{"compound": "ordered Al0.5Ga0.5N", "space_group": "P3m1, trigonal", "system": "2 + 2 superlattice", "method": "PET-MAD-S 1.6 (machine-learned potential)", "volume [Å³ per atom]": 10.9}
{"compound": "IrRuGaTi", "space_group": "P3m1, trigonal", "system": "3 + 3 superlattice", "method": "HSE", "computed band gap [eV]": 0.00}
{"compound": "NiCu", "space_group": "P-6m2, hexagonal", "system": "1 + 1 superlattice", "method": "GGA-PBEsol", "volume [Å³ per atom]": 10.8}
{"compound": "AlSnGaNi2", "space_group": "P2/c, monoclinic", "system": "2 + 2 superlattice", "method": "GGA-PBEsol", "volume [Å³ per atom]": 14.9}
{"compound": "PdCoSi2", "space_group": "P21, monoclinic", "method": "LAK", "density of states within about 0.4 eV of the Fermi level [states/eV per atom]": 0.360}
{"compound": "GaNbO4 (gallium orthoniobate)", "space_group": "P2/c, monoclinic", "method": "r²SCAN", "remark": "doubtful", "hole mass (harmonic mean over directions) [m_e]": 2.134}
{"compound": "CsKCAs2", "space_group": "Cm", "system": "3 + 3 superlattice", "method": "r²SCAN+D3(BJ)", "volume [Å³ per atom]": 35.3}
{"compound": "A15 trivanadium silicide", "space_group": "Pm-3n, cubic", "method": "TASK", "density of states within about 0.4 eV of the Fermi level [states/eV per atom]": 1.126}
{"compound": "Co2WNbTa2Ti2", "space_group": "P-4m2, tetragonal", "system": "2 + 2 superlattice", "method": "GGA-PBEsol", "density of states within about 0.4 eV of the Fermi level [states/eV per atom]": 0.810}
{"compound": "ordered Ta0.5Nb0.5S2", "space_group": "P3m1, trigonal", "system": "2 + 2 superlattice", "method": "HSE06+D3(BJ)", "formation energy [eV per atom]": -1.27}
{"compound": "In2ZnGeAs2P2", "space_group": "Fmm2, orthorhombic", "system": "1 + 1 superlattice", "method": "CAM-B3LYP", "computed band gap [eV]": 3.30}
{"compound": "Cu2Al2Rh", "space_group": "P4/m, tetragonal", "system": "1 + 1 superlattice", "method": "MACE-MPA-0 (machine-learned potential)", "remark": "doubtful: it relaxed to a cell whose proportions differ from the given one's by over 8%", "shear modulus (Hill average) [GPa]": 51.28, "Young's modulus (Hill average) [GPa]": 138.4, "Poisson's ratio (Hill average)": 0.349, "longitudinal speed of sound in a polycrystal [km/s]": 5.537, "transverse speed of sound in a polycrystal [km/s]": 2.666, "elastic Debye temperature [K]": 378.8}
{"compound": "Bi2HgZnSr2Na2", "space_group": "P-4m2, tetragonal", "system": "1 + 1 superlattice", "method": "HSE", "density [g/cm³]": 6.140, "mean distance to the nearest neighbour [Å]": 3.410, "lattice constant a [Å]": 5.565, "lattice constant c [Å]": 7.905, "mean distance from Hg to its 8 nearest neighbours [Å]": 3.418, "mean distance from Zn to its 8 nearest neighbours [Å]": 3.407}
{"compound": "Pt3Rb2Se4", "space_group": "Fmmm, orthorhombic", "method": "MS2", "mean electron effective mass [electron masses]": 0.70}
{"compound": "TaNb2Mo3", "space_group": "Cmmm", "method": "PET-OMat-S (machine-learned potential)", "volume [Å³ per atom]": 16.9}
{"compound": "In4AuAg", "space_group": "P-6m2, hexagonal", "system": "3 + 3 superlattice", "method": "SOGGA", "remark": "doubtful: the k-mesh, or the interpolation on it, may be too coarse", "density of states within about 0.4 eV of the Fermi level [states/eV per atom]": 0.327}
{"compound": "ordered Zr0.5Ti0.5O2", "space_group": "Pmma, orthorhombic", "system": "2 + 2 superlattice", "method": "HSE", "volume [Å³ per atom]": 11.6}
{"compound": "eta-diiron carbide", "method": "GGA-PBEsol", "density [g/cm³]": 7.561, "mean distance to the nearest neighbour [Å]": 1.891, "lattice constant a [Å]": 4.242, "lattice constant b [Å]": 4.599, "lattice constant c [Å]": 2.785, "mean distance from Fe to its 3 nearest neighbours [Å]": 1.898, "lab value": "Fe2C (Pnnm): a = 4.318 Å (nanostructure, quoted experiment, on the paper's own axes); Fe2C (phase not stated): density = 7.185 g/cm³ (X-ray)"}
{"compound": "Ru2Hf2SiGe", "space_group": "P-6m2, hexagonal", "system": "2 + 2 superlattice", "method": "optB88-vdW", "volume [Å³ per atom]": 16.6}
{"compound": "LaCaTeSe", "space_group": "P4/mmm, tetragonal", "system": "3 + 3 superlattice", "method": "vdW-DF-cx", "density of states within about 0.4 eV of the Fermi level [states/eV per atom]": 0.379}
{"compound": "Ga2Al2Se3STe2", "space_group": "Pm, monoclinic", "system": "2 + 2 superlattice", "method": "HSE", "volume [Å³ per atom]": 28.3}
{"compound": "Ni4Fe", "space_group": "I4/m, tetragonal", "method": "r²SCAN", "net magnetic moment [μB per atom]": 1.14, "lab value": "Fe0.2Ni0.8 (alloy, Fm-3m): saturation moment per atom = 1.06 μB (magnetization below 5 K)"}
{"compound": "delafossite copper(I) aluminate", "space_group": "R-3m, rhombohedral", "method": "RPA@r²SCAN", "formation energy [eV per atom]": -2.38}
{"compound": "Au10CrTi", "space_group": "Pmma, orthorhombic", "system": "2 + 2 superlattice", "method": "GGA-PBEsol", "volume [Å³ per atom]": 16.7}